DFT results

When Mn₄WSb₄ (I4/m) is calculated with r²SCAN, the bulk modulus is 50 GPa.
When Ga₂ZnGe₂Te₂S (P3̄m1) is calculated with r2SCAN+rVV10, the shear modulus is 22 GPa and the Young's modulus is 54 GPa.
We ran r²SCAN on MgMn6Si6 (P6/mmm) and found that its density is 5.11 g/cm³, its energy above competing phases is 75 meV/atom, its cohesive energy is 4.03 eV/atom and its states at Fermi level is 0.44 per eV per atom.
We ran r2SCAN+U on Ruddlesden-Popper Fe₂Sr₃O₇ and found that its energy of formation is -2.4 eV per atom.
When NiCoLa₂ (Amm2) is calculated with r²SCAN, the shear modulus is 16 GPa and the Young's modulus is 41 GPa.
When the (101̄1) face of Zr₂SiAs (P6₃/mmc) is calculated with r²SCAN, the surface energy is 1.5 J/m².
When WIn₂O₄ (P2₁2₁2₁) is calculated with r2SCAN+rVV10, the energy of formation is -1.7 eV per atom.
We ran r²SCAN on the (100) face of Al₃Lu₂La₃O₁₂ (Ia3̄d) (remark: may be polar) and found that its surface energy is 1.6 J/m².
We ran r2SCAN, from the Fermi surface on Zn₃Ni₁₂Mo (P4/mmm) and found that its mean plasma frequency is 2.57 eV.
We ran RPBE on the (0001) face of Ru₃W (P6₃/mmc) (slab: large) and found that its adsorption energy of CO by RPBE is -1.71 eV.
When HgRbF₃ (P6₃cm) is calculated with HSE06 (on a learned potential's structures, which DFT didn't relax again where its forces were small, with any size correction from that potential's own relaxations, and in HSE06's lattice) (remark: here with no correction for the supercell's size), the migration barrier for F by vacancies in all three directions, by HSE06 is 1.13 eV.
We ran r²SCAN on the (010) face of FeSbO₄ (P2/c) and found that its surface energy is 1.2 J/m².
When the (1-11) surface of HfZrO4 (P-1) is calculated with r²SCAN, the ionization potential is 6.9 eV.
When Zn₂CdHg₅S₈ (P4̄2m) is calculated with r²SCAN, the volume is 24 Å³ per atom.
We ran HSE on OsHfN₄ (Cmcm) and found that its theoretical least direct gap is 1.09 eV and its theoretical band gap with spin-orbit coupling is 1.03 eV.
We ran r²SCAN on GaNa₃SiO₅ (Pna2₁) and found that its bulk modulus is 60 GPa.
We ran r2SCAN+rVV10 on Cs4Sc14S21 (C2/m) and found that its net moment is 0.0 μB per atom.
We ran r2SCAN+U on Cu₃Ba₂O₅ (Cmmm) and found that its energy of formation is -1.7 eV per atom.
When SnS (R3) is calculated with r2SCAN+rVV10, the volume is 25 Å³ per atom. Experimentally, SnS (Pnma) has a volume of 24.19 Å³/atom (diffraction).
When CrSnAs2 (I212121) is calculated with HSE06+D3, the theoretical band gap is 0.0 eV.
We ran r²SCAN on PtRu₃ (R3̄m) and found that its energy of formation is 0.0 eV per atom.
When the (102) face of Cu₄O₅ (P4̄m2) is calculated with GGA-PBEsol, the surface energy is 0.8 J/m².
When GaSi₃C₃N (Cm) is calculated with r²SCAN, the volume is 10 Å³ per atom.
When NbTa₃Si₂ (Fmm2) is calculated with r²SCAN, the shear modulus is 120 GPa and the Young's modulus is 306 GPa.